First-principles data

Q: What does r2SCAN+rVV10 give for Pt2SnTe2 [C2/m, no. 12]?
A: The formation energy is -0.41 eV per atom.

Q: What does r2SCAN+U give for Sr2Mn2O5 [Pbam]?
A: The largest atomic moment is 3.19 μB, the magnetisation is 0.00 T and the lead of parallel spins over the best other order is -44 meV per magnetic atom.
When Sr2Mn2O5 (Pbam) is measured, the ordered moment is 3.44 μB (for Mn, 20 K, neutron powder diffraction).